Relaxed structures from a DFT study of interstitial Ti in BeO (P63mc)

They can include metastable forms and reference structures, such as a clean host or a free molecule. Learned potentials proposed many of the starting structures, and made any amorphous part.

A periodic cell (Be52O52Ti, charge +1, net moment 3 μB), relaxed in r2SCAN with forces of up to 0.31 eV/Å left:
105
Lattice="6.7271 6.991 0 -2.6908 9.3213 0 4.0363 2.3303 8.741" pbc="T T T"
Be 1.357 3.893 0.014
Be 0.005 6.196 0.013
Be 2.683 6.218 0.01
Be 1.366 8.546 0.018
Be 4.023 8.56 0.011
Be 0.018 10.876 0.017
Be 2.691 10.874 0.013
Be 5.369 10.887 0.014
Be 1.341 13.191 0.014
Be 4.032 13.182 0.013
Ti 6.706 6.981 0.642
O -0.001 6.219 1.644
O 2.695 6.21 1.647
O 5.385 10.876 1.649
O 1.341 3.88 1.654
O 4.029 3.883 1.661
O 1.345 8.539 1.655
O 4.05 8.54 1.656
O -0.012 10.863 1.671
O 2.689 10.874 1.664
O 4.031 13.217 1.661
O 5.367 6.208 1.968
O -1.341 8.54 1.952
O 6.727 8.548 1.956
Be 2.682 3.105 2.181
Be 1.343 5.441 2.175
Be 4.035 5.442 2.22
Be -0.007 7.763 2.219
Be 2.696 7.76 2.177
Be 1.343 10.087 2.182
Be 4.047 10.096 2.18
Be 6.724 10.092 2.215
Be 2.687 12.432 2.18
Be 5.388 12.431 2.179
Be 5.331 7.793 2.373
Be -1.307 10.118 2.372
Be 4.031 14.705 2.369
O 1.342 5.444 3.821
O 2.697 7.764 3.823
O 4.04 10.096 3.84
O 5.386 12.428 3.828
O 2.69 3.1 3.862
O 4 5.421 3.894
O 0.027 7.738 3.875
O 1.345 10.093 3.859
O 6.723 10.135 3.87
O 2.689 12.424 3.855
O 5.351 7.787 3.965
O 8.097 7.779 3.982
O 4.036 14.724 3.959
Be 1.321 3.911 4.342
Be 4.031 3.895 4.335
Be 1.35 8.504 4.345
Be 2.707 10.863 4.316
Be 2.669 6.218 4.359
Be 5.374 6.211 4.384
Be 4.014 8.54 4.395
Be 6.71 8.578 4.386
Be 0.007 10.876 4.375
Be 5.392 10.89 4.36
Be 4.064 13.19 4.381
Be 6.732 13.195 4.376
Be 5.402 15.503 4.387
O 4.043 3.91 6.041
O 2.668 6.232 6.011
O 5.398 6.225 6.037
O 1.343 8.503 5.981
O 4.02 8.527 6.032
O 6.701 8.567 6.037
O 2.72 10.855 6.024
O 5.397 10.882 6.011
O 8.046 10.908 5.979
O 4.074 13.197 6.004
O 6.725 13.196 6.034
O 5.382 15.504 6.037
O 9.406 8.538 6.082
Be 2.627 3.169 6.392
Be 1.366 10.011 6.391
Be 2.758 12.452 6.396
Be 4.032 5.558 6.473
Be 7.954 7.699 6.473
Be 4.137 10.043 6.479
Be 2.677 7.763 6.566
Be 5.376 7.769 6.57
Be 6.73 10.112 6.559
Be 5.401 12.424 6.567
Be 8.06 12.445 6.559
Be 4.041 14.743 6.563
Be 6.722 14.735 6.561
Be 9.316 8.485 7.974
O 9.353 10.151 8.012
O 2.753 12.453 8.023
O 8.086 17.005 8.013
Be 4.038 4.009 8.052
O 4.033 5.516 8.138
O 8.009 7.726 8.135
O 4.111 10.059 8.139
Be 2.802 10.805 8.078
O 6.723 5.421 8.219
O 2.684 7.772 8.213
O 5.382 7.766 8.216
O 6.74 10.104 8.211
O 5.385 12.422 8.219
O 8.072 12.434 8.212
O 6.725 14.754 8.216

A periodic cell (Be52O52Ti, charge +3, net moment 1 μB), relaxed in r2SCAN with forces of up to 0.36 eV/Å left:
105
Lattice="6.7271 6.991 0 -2.6908 9.3213 0 4.0363 2.3303 8.741" pbc="T T T"
Be -1.356 8.513 0.005
Be 5.328 10.897 0.001
O 1.298 3.904 1.609
O -0.003 6.222 1.614
O 2.652 6.249 1.588
O 5.389 6.246 1.597
O -1.369 8.532 1.635
O 4.019 8.545 1.609
O 1.314 8.559 1.616
O 6.718 8.561 1.618
O 2.67 10.847 1.591
O -0.034 10.853 1.61
O 5.347 10.882 1.625
O 4.05 13.211 1.6
O 4.022 3.896 1.801
Be 4.012 5.606 2.028
Be 2.804 12.346 2.033
Be 2.523 3.03 2.093
Be 1.326 5.459 2.145
Be 2.653 7.809 2.142
Be 5.375 7.818 2.126
Be 1.317 10.091 2.147
Be 4.022 10.078 2.147
Be 5.413 12.425 2.129
Be 4.026 14.759 2.109
Be -0.013 7.77 2.156
Be -1.383 10.073 2.16
Be 6.68 10.108 2.158
O 4.007 5.735 3.728
O 2.911 12.281 3.731
O 2.43 2.974 3.758
O 1.364 5.442 3.809
O 8.019 7.715 3.817
O -0.026 7.771 3.817
O 2.638 7.833 3.804
O 5.39 7.835 3.789
O 1.311 10.136 3.811
O 4.032 10.064 3.803
O 6.67 10.107 3.808
O 5.447 12.419 3.793
O 3.974 14.725 3.821
Ti 4.047 3.913 3.904
Be 5.411 6.375 4.228
Be 4.181 13.158 4.23
Be 1.303 8.572 4.341
Be 4.018 8.552 4.333
Be 6.721 8.576 4.34
Be 5.358 10.856 4.336
Be 6.745 13.219 4.341
Be 5.374 15.525 4.35
Be 1.224 3.895 4.358
Be 2.599 6.34 4.35
Be -0.084 10.795 4.363
Be 2.715 10.756 4.352
Be 5.386 4.676 5.633
O 4.085 3.931 6.017
O 2.642 6.248 5.991
O 5.372 6.157 5.99
O 4.028 8.529 5.988
O 6.714 8.547 5.999
O 1.319 8.556 5.997
O 9.402 8.565 6
O 2.676 10.84 5.992
O 5.353 10.885 5.988
O 8.057 10.891 5.989
O 3.969 13.24 5.989
O 6.696 13.217 5.997
O 5.39 15.556 6.017
Be 2.66 7.809 6.54
Be 5.37 7.838 6.546
Be 8.064 7.8 6.549
Be 1.311 10.081 6.539
Be 4.04 10.071 6.541
Be 6.704 10.109 6.533
Be 9.344 10.087 6.548
Be 5.416 12.396 6.546
Be 8.027 12.438 6.538
Be 6.738 14.764 6.546
Be 3.856 5.562 6.666
Be 2.688 12.234 6.669
Be 4.189 14.863 6.688
O 4.004 5.458 8.203
O 6.733 5.458 8.24
O 2.675 7.774 8.175
O 5.364 7.767 8.158
O 8.061 7.77 8.211
O 4.019 10.096 8.175
O 6.706 10.11 8.164
O 9.407 10.115 8.16
O 2.676 12.412 8.207
O 5.351 12.433 8.159
O 8.05 12.437 8.168
O 6.702 14.771 8.213
O 8.061 17.096 8.174
Be 4.011 3.89 8.734
Be 5.345 6.247 8.733
Be 4.018 8.552 8.713
Be 6.694 8.572 8.692
Be 9.424 8.566 8.691
Be 5.359 10.873 8.713
Be 8.045 10.885 8.706
Be 4.028 13.182 8.733
Be 6.705 13.189 8.695
Be 8.075 15.549 8.692
Be 5.392 15.56 8.735

A periodic cell (Be52O52Ti, charge +3, net moment 1 μB), relaxed in r2SCAN with forces of up to 0.27 eV/Å left:
105
Lattice="6.7271 6.991 0 -2.6908 9.3213 0 4.0363 2.3303 8.741" pbc="T T T"
Be 1.339 3.855 0.013
Be 2.688 6.213 0.011
Be 0.018 10.834 0.005
Be 1.349 13.177 0.007
O 1.361 3.851 1.634
O 4.041 3.859 1.633
O 0.008 6.152 1.611
O 2.687 6.201 1.636
O 5.363 6.21 1.635
O 1.41 8.53 1.597
O 4.067 8.529 1.639
O 6.724 8.549 1.631
O 0.023 10.85 1.635
O 2.697 10.85 1.637
O 5.375 10.867 1.63
O 4.025 13.17 1.623
O -1.318 8.503 1.801
Be 0.175 7.659 2.016
Be 4 5.4 2.141
Be 5.394 7.762 2.13
Be 6.72 10.128 2.136
Be -1.338 10.186 2.105
Be 3.934 14.679 2.092
Be 2.707 3.086 2.171
Be 1.366 5.386 2.167
Be 2.747 7.75 2.169
Be 1.37 10.071 2.157
Be 4.043 10.084 2.167
Be 2.68 12.384 2.168
Be 5.374 12.405 2.155
O 0.393 7.54 3.709
O 2.711 3.087 3.826
O 1.388 5.354 3.818
O 3.968 5.385 3.798
O 2.807 7.742 3.833
O 8.04 7.963 3.795
O 1.329 10.04 3.827
O 4.048 10.085 3.834
O 6.703 10.173 3.8
O 2.664 12.365 3.826
O 5.374 12.475 3.826
O 3.806 14.657 3.789
O 5.45 7.734 3.873
Ti 5.566 15.383 3.95
Be 5.203 6.149 4.236
Be 6.704 8.714 4.23
Be 4.029 3.846 4.357
Be 1.38 3.856 4.356
Be 2.679 6.181 4.354
Be 1.525 8.524 4.372
Be 4.068 8.555 4.379
Be 2.688 10.839 4.361
Be 0.052 10.917 4.378
Be 5.357 10.898 4.358
Be 6.811 13.042 4.369
Be 3.966 13.107 4.379
Be 6.641 7.034 5.519
O 4.047 3.882 6.015
O 2.692 6.2 6.006
O 5.406 6.25 5.997
O 1.33 8.528 6.002
O 6.711 8.487 6.003
O 9.44 8.54 6.023
O 4.007 8.556 6.032
O 8.074 10.846 6.005
O 2.681 10.852 6.02
O 5.381 10.857 6.011
O 4.02 13.165 6.02
O 6.722 13.196 5.993
O 5.249 15.587 6.004
Be 2.703 3.117 6.56
Be 3.983 5.401 6.565
Be 2.666 7.742 6.559
Be 1.364 10.083 6.568
Be 4.02 10.115 6.564
Be 6.731 10.139 6.56
Be 2.668 12.386 6.565
Be 5.386 12.398 6.553
Be 8.08 12.403 6.554
Be 6.788 14.699 6.576
Be 8.194 7.849 6.668
Be 5.217 7.852 6.694
Be 4.009 14.592 6.662
O 4.04 5.429 8.183
O 6.721 5.404 8.214
O 2.681 7.748 8.185
O 5.371 7.754 8.225
O 8.081 7.756 8.222
O 4.034 10.085 8.226
O 6.739 10.073 8.175
O 9.427 10.087 8.195
O 2.693 12.399 8.225
O 5.389 12.411 8.181
O 8.071 12.412 8.185
O 6.715 14.743 8.172
O 8.082 17.074 8.227
Be 4.033 3.878 8.72
Be 4.008 8.514 8.738
Be 9.427 8.55 8.739
Be 2.696 10.855 8.712
Be 5.413 10.868 8.705
Be 8.084 10.866 8.726
Be 6.729 13.178 8.734
Be 9.405 13.19 8.728
Be 8.067 15.504 8.723

A periodic cell (Be52O52Ti, charge +2, net moment 2 μB), relaxed in r2SCAN with forces of up to 0.35 eV/Å left:
105
Lattice="6.7271 6.991 0 -2.6908 9.3213 0 4.0363 2.3303 8.741" pbc="T T T"
Be 0.001 1.563 0.014
Be 1.352 3.89 0.011
Be 0.017 6.209 0.04
Be 2.687 6.221 0.007
Be 5.354 6.232 0.046
Be -1.342 8.571 0.038
Be 1.379 8.552 0.026
Be 2.7 10.885 0.022
Be 5.406 10.86 0.021
Be 4.043 13.215 0.03
O 4.026 3.918 1.631
O 1.342 8.525 1.64
O 4.047 8.515 1.628
O -0.03 10.903 1.622
O 5.425 10.884 1.632
O 4.066 13.23 1.646
O 1.361 3.897 1.654
O 0.001 6.205 1.663
O 2.683 6.224 1.651
O 5.383 6.211 1.669
O -1.337 8.563 1.662
O 6.724 8.553 1.654
O 2.697 10.886 1.79
Be 2.691 7.763 2.149
Be 4.166 10.038 2.108
Be 1.218 10.051 2.107
Be 2.695 12.588 2.138
Be 2.697 3.126 2.179
Be 1.351 5.439 2.195
Be 4.02 5.468 2.196
Be -0.022 7.743 2.175
Be 5.407 7.749 2.175
Be -1.363 10.115 2.192
Be 6.768 10.103 2.192
Be 5.392 12.424 2.191
Be 4.054 14.786 2.202
O 1.05 9.937 3.728
O 4.335 9.934 3.733
O 2.736 3.107 3.843
O -0.052 7.695 3.835
O 5.422 7.712 3.832
O 2.679 7.8 3.834
O 8.024 7.782 3.845
O 6.811 10.103 3.847
O 2.698 12.769 3.789
O 1.349 5.443 3.852
O 3.998 5.508 3.85
O 5.363 12.397 3.851
O 4.074 14.806 3.85
Ti 2.69 10.902 3.988
Be 1.23 8.46 4.255
Be 4.137 8.458 4.258
Be 1.386 3.892 4.378
Be 4.007 3.991 4.391
Be 2.671 6.228 4.378
Be 5.398 6.2 4.372
Be 6.725 8.549 4.37
Be -0.096 10.879 4.373
Be 5.495 10.856 4.377
Be 6.715 13.169 4.38
Be 4.087 13.3 4.395
Be 5.377 15.561 4.374
Be 2.687 9.363 5.633
O 4.048 3.886 6.032
O 2.689 6.199 6.045
O 5.38 6.226 6.028
O 1.401 8.59 6.03
O 3.976 8.587 6.024
O 6.706 8.555 6.028
O 9.392 8.568 6.032
O 5.415 10.897 6.041
O 8.086 10.887 6.035
O 4.049 13.211 6.04
O 6.74 13.223 6.042
O 5.402 15.552 6.035
O 2.694 10.827 6.167
Be 2.688 3.138 6.575
Be 4.057 5.428 6.577
Be 5.42 7.749 6.581
Be 8.045 7.779 6.573
Be 6.762 10.1 6.572
Be 8.064 12.416 6.582
Be 2.699 12.482 6.597
Be 5.403 12.46 6.582
Be 6.691 14.749 6.588
Be 4.042 14.776 6.569
Be 2.696 7.611 6.686
Be 1.194 10.21 6.718
Be 4.19 10.2 6.714
O 4.047 5.441 8.21
O 6.73 5.454 8.201
O 2.698 7.765 8.235
O 5.374 7.777 8.202
O 8.067 7.782 8.21
O 6.735 10.102 8.207
O 9.426 10.101 8.212
O 2.695 12.439 8.216
O 5.398 12.444 8.239
O 8.072 12.437 8.241
O 6.739 14.764 8.227
O 4.061 10.107 8.262
O 8.051 17.103 8.263
Be 8.081 10.863 8.734
Be 4.029 13.232 8.737
Be 5.368 15.558 8.738

A periodic cell (Be52O52Ti, charge +1, net moment 3 μB), relaxed in r2SCAN with forces of up to 0.16 eV/Å left:
105
Lattice="6.7271 6.991 0 -2.6908 9.3213 0 4.0363 2.3303 8.741" pbc="T T T"
Be -0.008 4.665 1.239
O 4.019 3.898 1.642
O 5.369 6.229 1.644
O -1.343 8.524 1.636
O 1.343 8.547 1.643
O 6.725 8.522 1.641
O 4.034 8.571 1.639
O -0.021 10.889 1.633
O 2.69 10.888 1.628
O 4.009 13.229 1.641
O 1.297 3.927 1.678
O 0.008 6.163 1.683
O 2.707 6.232 1.658
O 5.44 10.92 1.845
Be 2.709 3.095 2.176
Be 4.049 5.447 2.188
Be 0 7.804 2.178
Be 2.696 7.796 2.186
Be 5.364 7.763 2.171
Be -1.337 10.076 2.175
Be 1.335 10.11 2.166
Be 4.001 10.101 2.204
Be 2.664 12.437 2.171
Be 4.019 14.786 2.177
Be 1.485 5.529 2.323
Be 6.716 9.938 2.329
Be 5.229 12.515 2.332
O 2.675 3.108 3.801
O 4.024 5.446 3.841
O -0.01 7.772 3.803
O 2.688 7.771 3.838
O 5.38 7.778 3.81
O 8.068 7.762 3.816
O 1.335 10.113 3.803
O 4.021 10.108 3.833
O 2.682 12.431 3.811
O 4.029 14.765 3.817
O 1.356 5.456 3.886
O 6.729 10.075 3.883
O 5.351 12.461 3.888
Be 4.025 3.872 4.339
Be 5.384 6.226 4.339
Be 1.326 8.567 4.337
Be 4.042 8.558 4.348
Be 1.351 3.866 4.382
Be 2.707 6.236 4.426
Be 6.731 8.516 4.39
Be -0.011 10.875 4.356
Be 2.674 10.88 4.362
Be 5.364 10.879 4.391
Be 3.992 13.229 4.397
Be 6.704 13.24 4.385
Be 5.374 15.54 4.358
O 4.022 3.843 5.957
O 5.403 6.223 5.966
O 6.73 8.537 6.004
O 1.303 8.58 5.954
O 4.058 8.569 5.972
O 9.4 8.556 5.997
O 2.682 10.869 6.003
O 5.379 10.89 6.016
O 8.057 10.852 5.986
O 4.004 13.215 6.019
O 6.683 13.234 5.99
O 5.379 15.544 5.998
O 2.682 6.223 6.108
Be 2.675 3.112 6.533
Be 4.121 5.367 6.476
Be 5.39 7.769 6.496
Be 8.072 7.77 6.542
Be 2.667 7.896 6.474
Be 1.319 10.124 6.536
Be 4.037 10.123 6.532
Be 6.712 10.082 6.548
Be 2.676 12.41 6.545
Be 7.954 12.377 6.504
Be 4.055 14.764 6.53
Be 6.721 14.777 6.532
Be 5.348 12.442 6.554
O 4.342 5.2 8.047
O 2.628 8.169 8.043
O 5.419 7.773 8.144
O 7.736 12.253 8.081
O 6.798 5.448 8.188
O 8.075 7.776 8.197
O 6.685 10.035 8.198
O 4.071 10.14 8.187
O 9.389 10.136 8.193
O 2.709 12.355 8.193
O 5.303 12.442 8.198
O 6.743 14.766 8.191
O 8.011 17.178 8.191
Ti 9.411 13.212 8.433
Be 5.441 6.179 8.57
Be 4.037 8.604 8.563
Be 4.086 3.8 8.705
Be 6.728 8.529 8.718
Be 9.388 8.587 8.724
Be 7.988 10.828 8.715
Be 2.692 10.855 8.714
Be 5.38 10.892 8.719
Be 4.003 13.202 8.715
Be 6.627 13.194 8.711
Be 5.404 15.55 8.723
Be 8.024 15.651 8.706

A periodic cell (Be52O52Ti, net moment 2 μB), relaxed in r2SCAN with forces of up to 0.35 eV/Å left:
105
Lattice="6.7271 6.991 0 -2.6908 9.3213 0 4.0363 2.3303 8.741" pbc="T T T"
Be -0.003 1.571 0.023
Be 1.339 3.885 0.018
Be -0.001 6.193 0.011
Be -1.314 8.548 0.049
Be 1.356 8.529 0.016
Be 4.007 8.541 0.009
Be -0.021 10.86 0.032
Be 2.662 10.855 0.017
Be 5.364 10.866 0.007
Be 4.044 13.173 0.036
Be 2.663 6.209 0.05
Be 1.26 13.191 0.129
Be 5.331 6.292 0.151
O 3.984 8.537 1.645
O 5.35 10.866 1.643
O 3.998 3.825 1.737
O 1.338 3.868 1.667
O -0.026 6.184 1.657
O 2.63 6.218 1.712
O 5.371 6.218 1.725
O -1.365 8.506 1.665
O 1.32 8.537 1.663
O 6.681 8.551 1.651
O -0.053 10.837 1.696
O 2.658 10.861 1.657
O 3.997 13.167 1.651
Be 1.322 5.412 2.214
Be 3.985 5.418 2.205
Be -0.009 7.738 2.174
Be 2.648 7.759 2.213
Be 5.316 7.768 2.184
Be -1.424 10.064 2.208
Be 1.305 10.086 2.228
Be 4.011 10.081 2.182
Be 6.707 10.108 2.16
Be 2.657 12.394 2.228
Be 5.353 12.405 2.189
Be 3.996 14.716 2.187
Be 2.655 3.049 2.27
O 3.986 5.422 3.844
O 7.704 7.596 3.773
O -0.025 7.72 3.816
O 5.215 7.743 3.795
O 4.043 10.074 3.821
O 6.696 10.111 3.79
O 5.354 12.405 3.838
O 3.939 14.648 3.804
O 2.68 3.065 3.902
O 1.322 5.392 3.856
O 2.626 7.754 3.854
O 1.366 10.082 3.865
O 2.667 12.389 3.866
Be 6.466 8.598 4.206
Be 5.293 15.355 4.239
Be 6.715 13.147 4.349
Be 1.351 3.824 4.396
Be 4.023 3.889 4.412
Be 2.653 6.198 4.379
Be 5.322 6.189 4.354
Be 3.948 8.529 4.381
Be 1.299 8.553 4.37
Be 2.735 10.854 4.374
Be 5.379 10.868 4.373
Be 3.998 13.152 4.392
Be 0.182 10.912 4.711
Be 7.802 7.751 5.37
O 6.547 8.57 5.848
O 5.276 15.358 5.873
O 4.125 4.05 6.045
O 2.672 6.22 6.037
O 5.381 6.24 6.014
O 1.366 8.549 6.021
O 4.008 8.523 6.039
O 8.134 10.829 6.046
O 3.002 10.881 6.007
O 5.478 10.858 6.023
O 6.741 13.121 6.005
O 4.049 13.18 6.039
O 0.753 11.219 6.126
Be 5.364 7.758 6.543
Be 6.795 10.031 6.54
Be 6.723 14.578 6.488
Be 2.821 3.203 6.626
Be 4.053 5.509 6.572
Be 2.687 7.749 6.569
Be 4.197 10.063 6.573
Be 1.785 10.199 6.607
Be 2.712 12.445 6.557
Be 5.376 12.381 6.566
Be 8.092 12.378 6.563
Be 3.99 14.722 6.556
Ti 6.46 16.692 6.896
O 6.707 5.423 8.225
O 4.028 5.457 8.228
O 2.674 7.757 8.217
O 5.375 7.761 8.207
O 4.06 10.078 8.229
O 6.727 10.069 8.206
O 2.682 12.416 8.225
O 5.368 12.414 8.221
O 8.049 12.427 8.212
O 6.678 14.77 8.183
O 9.414 10.127 8.27
O 8.117 17.077 8.265
O 8.033 7.767 8.521

A periodic cell (Be52O52Ti), relaxed in r2SCAN with forces of up to 0.17 eV/Å left:
105
Lattice="6.7271 6.991 0 -2.6908 9.3213 0 4.0363 2.3303 8.741" pbc="T T T"
Be -0.002 1.571 0.028
Be 1.333 3.886 0.02
Be 0.001 6.198 0.013
Be 1.363 8.535 0.018
Be 4.008 8.551 0.013
Be -0.022 10.861 0.031
Be 2.663 10.873 0.002
Be 5.365 10.867 0.009
Be 4.058 13.183 0.032
Be 2.654 6.209 0.054
Be 5.314 6.286 0.106
Be -1.3 8.555 0.059
Be 1.244 13.19 0.114
O 3.988 8.54 1.649
O 2.659 10.867 1.648
O 5.352 10.864 1.646
O 3.999 13.165 1.647
O 3.996 3.827 1.727
O 1.337 3.869 1.668
O -0.025 6.186 1.66
O 2.63 6.221 1.712
O 5.371 6.219 1.706
O -1.353 8.51 1.678
O 1.326 8.54 1.665
O 6.69 8.549 1.657
O -0.048 10.84 1.694
Be 1.323 5.412 2.214
Be 3.99 5.422 2.194
Be -0.001 7.739 2.177
Be 2.653 7.761 2.216
Be 5.325 7.766 2.182
Be -1.414 10.064 2.214
Be 1.309 10.089 2.225
Be 4.01 10.084 2.182
Be 6.707 10.105 2.166
Be 2.657 12.397 2.221
Be 5.353 12.405 2.187
Be 3.994 14.719 2.172
Be 2.655 3.051 2.266
O 3.986 5.421 3.838
O 7.744 7.601 3.792
O -0.017 7.715 3.823
O 5.238 7.745 3.802
O 4.04 10.074 3.823
O 6.699 10.107 3.799
O 5.353 12.402 3.834
O 3.935 14.647 3.791
O 2.672 3.059 3.901
O 1.324 5.391 3.856
O 2.634 7.756 3.858
O 1.361 10.079 3.863
O 2.662 12.386 3.862
Be 6.503 8.59 4.227
Be 5.293 15.34 4.225
Be 6.715 13.139 4.345
Be 1.35 3.827 4.397
Be 4.021 3.886 4.405
Be 2.657 6.199 4.378
Be 5.323 6.188 4.351
Be 3.961 8.529 4.383
Be 1.304 8.553 4.38
Be 2.727 10.851 4.379
Be 5.375 10.864 4.372
Be 3.993 13.149 4.386
Be 0.159 10.897 4.695
Be 7.795 7.648 5.428
O 6.587 8.56 5.879
O 5.24 15.34 5.863
O 4.124 4.046 6.043
O 2.671 6.22 6.036
O 5.371 6.24 6.013
O 1.371 8.548 6.038
O 4.021 8.525 6.039
O 8.131 10.831 6.05
O 2.977 10.878 6.012
O 5.471 10.856 6.023
O 6.732 13.12 5.997
O 4.038 13.17 6.035
O 0.71 11.216 6.12
Be 6.664 14.601 6.418
Be 6.786 10.043 6.546
Be 2.83 3.231 6.626
Be 4.047 5.51 6.573
Be 2.691 7.752 6.572
Be 5.37 7.759 6.552
Be 4.186 10.066 6.576
Be 1.772 10.175 6.644
Be 2.71 12.436 6.561
Be 5.37 12.383 6.563
Be 8.085 12.391 6.563
Be 3.969 14.713 6.555
Ti 6.502 16.694 6.923
O 6.697 5.418 8.222
O 4.026 5.456 8.229
O 2.682 7.755 8.219
O 5.37 7.761 8.211
O 4.073 10.084 8.234
O 6.73 10.075 8.208
O 2.684 12.42 8.228
O 5.371 12.423 8.218
O 8.045 12.439 8.209
O 6.679 14.804 8.151
O 9.409 10.146 8.265
O 8.164 17.088 8.284
O 8.009 7.761 8.511

A periodic cell (Be52O52Ti, charge -1, net moment 1 μB), relaxed in r2SCAN with forces of up to 0.30 eV/Å left:
105
Lattice="6.7271 6.991 0 -2.6908 9.3213 0 4.0363 2.3303 8.741" pbc="T T T"
Be -0.003 1.541 0.001
Be 1.332 3.924 0.044
Be -0.023 6.231 0.003
Be 5.353 6.19 0.045
Be -1.365 8.589 0.007
Be 1.307 13.2 0.004
Be 3.984 8.545 0.063
Be 5.334 10.911 0.058
O 2.64 6.243 1.608
O 1.306 8.549 1.638
O 2.656 10.815 1.556
O -0.013 10.876 1.648
O 4.071 13.248 1.553
O 1.305 3.923 1.652
O 4.025 3.882 1.665
O -0.016 6.224 1.652
O 5.382 6.203 1.657
O -1.356 8.542 1.673
O 3.998 8.54 1.688
O 6.692 8.557 1.692
O 5.319 10.898 1.685
Be 2.772 12.377 1.983
Be 2.626 3.086 2.166
Be 1.324 5.457 2.169
Be 4.009 5.493 2.157
Be -0.028 7.778 2.189
Be 2.645 7.795 2.184
Be 5.368 7.758 2.228
Be -1.367 10.103 2.194
Be 1.308 10.106 2.158
Be 3.995 10.088 2.219
Be 6.672 10.098 2.184
Be 5.37 12.447 2.205
Be 4.037 14.764 2.171
O 3.245 12.116 3.465
O 2.292 2.99 3.712
O 3.912 5.85 3.689
O 1.353 5.45 3.847
O -0.012 7.776 3.85
O 2.599 7.886 3.838
O 1.303 10.108 3.804
O 6.588 10.082 3.838
O 4.063 14.752 3.808
O 8.041 7.733 3.857
O 5.392 7.756 3.869
O 4.034 9.996 3.859
O 5.498 12.443 3.857
Be 2.177 12.764 4.093
Be 2.611 6.419 4.326
Be 7.852 10.831 4.324
Be 5.337 6.09 4.38
Be 4.047 8.513 4.382
Be 6.699 8.515 4.369
Be 1.283 8.607 4.376
Be 2.68 10.798 4.363
Be -0.003 10.928 4.373
Be 5.31 10.867 4.373
Be 4.138 13.23 4.363
Be 6.745 13.229 4.397
Be 5.361 15.544 4.37
Ti 3.364 4.278 4.756
O 2.679 6.237 6.031
O 4.018 8.533 6.036
O 6.705 8.547 6.037
O 1.309 8.567 6.032
O 2.684 10.835 6.019
O 5.35 10.873 6.026
O 8.035 10.869 6.029
O 4.067 13.211 6.017
O 6.729 13.215 6.043
O 5.354 15.538 6.034
O 5.344 6.203 6.078
O 9.381 8.573 6.062
Be 2.509 12.519 6.075
O 3.891 3.958 6.586
Be 2.668 7.803 6.563
Be 5.362 7.768 6.559
Be 8.045 7.763 6.564
Be 1.329 10.137 6.564
Be 4.003 10.108 6.571
Be 6.676 10.095 6.566
Be 5.346 12.421 6.565
Be 8.05 12.436 6.578
Be 4.008 14.739 6.574
Be 6.699 14.772 6.563
Be 4.034 5.526 6.787
Be 9.325 10.046 6.777
O 6.695 5.443 8.225
O 2.668 7.783 8.196
O 5.359 7.789 8.206
O 8.038 7.757 8.219
O 4.009 10.098 8.213
O 6.688 10.113 8.208
O 5.353 12.421 8.191
O 8.066 12.421 8.208
O 6.703 14.764 8.207
O 8.045 17.115 8.195
O 4.005 5.533 8.36
O 9.311 10.056 8.352
O 2.677 12.426 8.357
Be 6.692 8.56 8.73
Be 5.336 10.882 8.738
Be 3.98 13.185 8.74
Be 6.692 13.178 8.696
Be 8.071 15.575 8.695

A periodic cell (Be52O52Ti, charge -3, net moment 1 μB), relaxed in r2SCAN with forces of up to 0.50 eV/Å left:
105
Lattice="6.7271 6.991 0 -2.6908 9.3213 0 4.0363 2.3303 8.741" pbc="T T T"
Be 1.376 3.833 0.018
Be 2.693 6.234 0.025
Be 5.375 6.272 0.043
Be -1.336 8.634 0.008
Be 0.036 1.505 0.053
Be 1.277 13.312 0.075
Be 3.929 13.462 0.137
Be 4.054 8.417 0.176
O 4.173 9.888 0.248
Be 5.594 10.648 0.304
O 1.362 8.59 1.647
Be 5.313 12.4 1.641
O 1.348 3.861 1.68
O 3.964 3.931 1.722
O -0.007 6.246 1.742
O 2.647 6.203 1.672
O 5.389 6.221 1.699
O 6.74 8.513 1.722
O -1.345 8.579 1.664
O 0.004 10.894 1.667
O 2.656 10.959 1.732
O 4.028 8.332 1.845
O 3.925 13.315 1.782
Be 4.044 10.04 1.919
O 5.492 10.79 1.919
Be 2.682 3.125 2.227
Be 1.288 5.427 2.175
Be 4.027 5.457 2.204
Be 2.649 7.741 2.239
Be -0.011 7.782 2.164
Be -1.32 10.102 2.223
Be 1.369 10.152 2.196
Be 2.654 12.47 2.235
Be 5.399 7.729 2.289
Be 6.781 10.067 2.318
Be 4.041 14.792 2.265
O 1.335 5.422 3.801
O 4.065 5.453 3.817
O -0.026 7.825 3.78
O 1.325 10.141 3.833
O 5.273 12.415 3.836
O 2.681 3.129 3.882
O 2.657 7.786 3.856
O 5.413 7.774 3.92
O 8.09 7.788 3.873
O 4.003 10.091 3.891
O 6.774 10.085 3.929
O 2.645 12.461 3.889
O 4.047 14.803 3.895
Be 6.588 13.203 4.184
Be 2.699 6.215 4.276
Be 1.295 8.581 4.34
Be 5.341 10.916 4.3
Be 1.344 3.913 4.413
Be 4.028 3.911 4.411
Be 5.39 6.217 4.417
Be 4.046 8.592 4.364
Be 6.758 8.559 4.437
Be 0.006 10.9 4.412
Be 2.691 10.891 4.357
Be 4.034 13.2 4.362
Be 5.402 15.549 4.436
O 6.553 13.217 5.719
O 2.766 6.208 5.815
O 1.317 8.632 5.913
O 5.39 6.211 6.038
O 2.673 10.93 6.016
O 5.401 10.909 6.011
O 3.997 13.233 6.046
O 4.018 3.918 6.054
O 4.128 8.622 6.051
O 6.77 8.584 6.054
O 9.415 8.598 6.05
O 8.071 10.964 6.074
O 5.374 15.579 6.062
Be 8.012 12.63 6.246
Be 2.731 7.815 6.371
Be 4.049 10.231 6.52
Be 5.392 12.477 6.475
Be 2.679 3.167 6.605
Be 3.998 5.503 6.603
Be 5.463 7.743 6.552
Be 8.101 7.787 6.605
Be 1.361 10.112 6.578
Be 6.73 10.162 6.577
Be 2.678 12.474 6.578
Be 4.068 14.774 6.586
Be 6.88 14.683 6.683
O 7.814 13.575 7.391
O 4.067 10.406 8.136
Be 8.884 14.35 8.086
O 6.755 5.433 8.237
O 5.596 7.642 8.155
O 6.718 10.116 8.236
O 2.723 12.48 8.233
O 5.49 12.526 8.175
O 8.048 17.282 8.227
O 4.137 5.298 8.257
O 8.074 7.877 8.254
O 9.422 10.11 8.252
Ti 3.776 8.435 8.391
O 6.613 15.075 8.367
Be 5.428 10.998 8.733
Be 4.112 13.234 8.736
Be 6.925 13.274 8.672
